At the GGA-PBE level, SnSi2CGe2 (space group Cm) shows a shortest center-to-vertex distance in the Sn coordination polyhedron of 2.259 Å and a distance from Sn to its farthest first-shell neighbor of 2.259 Å.
At the WC level, orthorhombic NbVN$_2$ (space group Pmm2) (biaxial ε$_∥$ = -0.8%, (001) plane) shows an average DOS within approximately ±0.2 eV of the Fermi level of 0.142 states/eV per atom.
At the DFT-LDA level, hexagonal Al$_2$NP (space group P$\bar{6}$m2) (remark: doubtful: the cell is unstable against strain in DFT) shows an elastic constant C$_{11}$ of 170.3 GPa, an elastic constant C$_{12}$ of 227.8 GPa, an elastic constant C$_{13}$ of 33.35 GPa, an elastic constant C$_{33}$ of 53.36 GPa and an elastic constant C$_{44}$ of 12.09 GPa.
At the GGA-PBE level, AgIn2 (space group P6/mmm) shows an atomic volume of 23.9 A^3/atom. Experimentally, AgIn2 (I4/mcm) has a volume of 22.17 Å³/atom (diffraction).
According to EAM (force field), α2-trititanium aluminide has an atomic volume of 17.8 A^3/atom. As measured, Ti3Al (P63/mmc) has a volume of 16.72 Å³/atom (300 K, diffraction).
At the PET-OMat-S (machine-learned potential) level, hexagonal ordered Ta$_{0.5}$Nb$_{0.5}$Co$_2$ (space group P$\bar{6}$m2) (biaxial ε$_∥$ = +2%, (0001) plane) shows an E(ε) − E(0) of 12.26 meV atom⁻¹ and a ⟨σ$_∥$⟩ (tension positive) of 7.399 GPa.
According to GGA-PBEsol, Ga2AlN3 (space group Cc) has a calculated band gap of 2.35 eV. In experiments on Ga2AlN3 (alloy, P63mc), the band gap is 4.09 eV (film, photoluminescence peak).
According to r²SCAN+rVV10, orthorhombic Pb$_3$ZrTi$_2$O$_9$ (space group Cmmm) (at p = 4 GPa) has an atomic volume of 12.6 A^3/atom.